Simulation summary

formula & space group & system & method & remark & result & expt. \\
\hline
Fe$_{2}$PdAlC & P4/mmm, #123 & - & LDA & doubtful & shear modulus (VRH average) 77.58 GPa; modulus of elasticity (Hill average) 208.6 GPa; stiffness matrix element C11 450.2 GPa; stiffness matrix element C12 188.0 GPa; stiffness matrix element C13 103.5 GPa; stiffness matrix element C33 351.6 GPa & - \\
Nb$_{4}$Au & Fmmm, #69 & -1.2% uniaxial strain along [001] & r2SCAN & - & d$_{max}$ from Au to its first coordination shell 3.459 Å; ⟨ε$_{⊥}$⟩ 0.515 % & - \\
Sr$_{2}$RuPbO$_{6}$ & P4/mmm, #123 & - & HSE06 & - & largest atomic spin magnetic moment 1.259 μ_B & - \\
CoFe$_{7}$ & Fm$\bar{3}$m, #225 & - & MEAM (force field) & - & shear modulus (VRH average) 52.97 GPa; modulus of elasticity (Hill average) 145.2 GPa; stiffness matrix element C11 217.6 GPa; stiffness matrix element C12 172.0 GPa; stiffness matrix element C44 92.05 GPa; ν$_{H}$ 0.371 & - \\
Al$_{2}$Si$_{2}$O$_{7}$ & P2$_{1}$/c, #14 & - & vdW-DF-cx & - & electron effective mass m* 0.43 mₑ & - \\
Rh$_{7}$Zn & Fm$\bar{3}$m, #225 & - & PET-OMat-S (machine-learned potential) & - & bulk modulus K 227 GPa & - \\
CsRb2MnO4 & I-4 & on the lattice of CsRb2ReO4 & evGW0@r2SCAN & - & calculated E$_{gap}$ 3.27 eV & - \\
ordered Ga$_{0.5}$In$_{0.5}$Bi & Ama2, #40 & - & PBEsol & - & mass density 7.227 g cm⁻³; average nearest-neighbor distance 2.778 Å; cell length a 9.303 Å; lattice parameter b 9.205 Å; cell length c 12.93 Å; average In-site bond length (4 nearest neighbors) 2.890 Å & - \\
LaPdIn & P$\bar{6}$m2, #187 & - & HSE06 & doubtful: it includes the strain energy of another functional's geometry & E$_{form}$ -0.85 eV/atom & - \\
lanthanum fluoride & P6$_{3}$/mmc, #194 & +2% uniaxial strain along [0001], other dimensions held & QSGW & - & calculated E$_{g}$^dir 12.76 eV; 50th-percentile optical transition energy 18.36 eV & unstrained LaF3 (P-3c1): band gap 9.7 eV \\
Ni$_{4}$Pd$_{3}$In$_{3}$ & P2/m, #10 & - & HISS & - & atomic volume 15.7 Å³/atom & - \\
InAl$_{4}$BN$_{6}$ & Cm, #8 & - & r2SCAN & - & 50th-percentile optical transition energy 8.747 eV & - \\
FeCu$_{3}$C$_{6}$N$_{6}$ & P$\bar{3}$1m, #162 & - & MACE-MPA-0 (machine-learned potential) & without LO-TO splitting & highest Γ-point phonon frequency 2173 cm^-1 & - \\
manganese disulfide & P6$_{3}$mc, #186 & - & LDA & - & net spin moment 0.74 μB per atom & - \\
Hf$_{4}$FeAl$_{2}$O & P$\bar{3}$m1, #164 & - & SevenNet-0 (machine-learned potential) & - & bulk modulus K 131 GPa & - \\
D022 tantalum trialuminide & - & - & r2SCAN & - & cell length a 3.834 Å; cell length c 8.500 Å; mass density 6.960 g cm⁻³; average nearest-neighbor distance 2.711 Å & a = 3.841, c = 8.54 Å (293 K, diffraction), density 6.92 g/cm³ (X-ray density) \\
NiGe2 & Cmce & - & SevenNet-0 (machine-learned potential) & - & atomic volume 15.3 Å³/atom & - \\
NbRu$_{2}$Al$_{3}$ & P4/mmm, #123 & +1.12% shear strain between [001] and [100] & TPSS & - & D(E) averaged from about 0.2 eV below to about 0.2 eV above E$_{F}$ 0.705 states/eV per atom & - \\
CaPb$_{2}$Te$_{3}$ & I4/mmm, #139 & - & SevenNet-l3i5 (machine-learned potential) & - & shear modulus (VRH average) 19.16 GPa; modulus of elasticity (Hill average) 48.39 GPa; stiffness matrix element C11 59.90 GPa; stiffness matrix element C12 34.44 GPa; stiffness matrix element C13 8.27 GPa; stiffness matrix element C33 84.29 GPa & - \\
A15 Cr$_{3}$Pt & - & at 2.5 GPa & MN15-L & - & D(E) averaged from about 0.2 eV below to about 0.2 eV above E$_{F}$ 1.324 states/eV per atom & - \\
InGaPSb & P222$_{1}$, #17 & - & PBEsol0 & doubtful: the run may have ended in a false, metastable or unconverged electronic or spin state & calculated E$_{g}$^dir 0.351 eV & - \\
TaW3S5Se3 & Cm & - & r2SCAN+D3(BJ) & - & atomic volume 19.3 Å³/atom & - \\
Be2Zn2STe3 & Pmm2 & at 1 GPa & mBJ & - & directionally averaged hole effective mass (harmonic mean) 0.391 mₑ; 50th-percentile optical transition energy 5.766 eV & - \\
InScCl6 & C2 & - & RS-DDH & - & calculated E$_{g}$^dir 6.108 eV & - \\